Within PBE+D3(BJ), Sb2Se3 [Pnma] is found to have an atomic volume of 26.3 Å³/atom. Experiment gives Sb2Se3 (Pnma) a volume of 26.92 Å³/atom (diffraction).
Au (gold) was studied in LDA, where its atomic volume equals 16.8 Å³/atom. When it is measured, the volume is 16.88 Å³/atom (293 K, diffraction).